First-principles data

1. Pd6AuCu (P4/mmm), +2.4% uniaxial strain along [001]: DFT-r2SCAN atomic volume 15 Å3/atom
2. Y₃Cu₄Al₂ (C2/m): DFT-PBEsol atomic volume 19 Å3/atom
3. ordered Cd₀.₅Zn₀.₅PbO₂ (Imm2), at p = 5 GPa: SevenNet-l3i5 (machine-learned potential) atomic volume 17 Å3/atom
4. C2H7NS (Cc), at 3 GPa: r²SCAN+D3(BJ) atomic volume 8 Å3/atom [measured: C2H7NS (Cc) at ambient pressure: volume 9.54 Å³/atom (193 K, diffraction)]